Computed values

Formula & Space group & measured & Method & Average volume per atom [Å3/atom] \\
\hline
YTe & No. 194 & YTe (Fm-3m): volume 28.57 Å³/atom (diffraction) & r2SCAN+rVV10 & 29 \\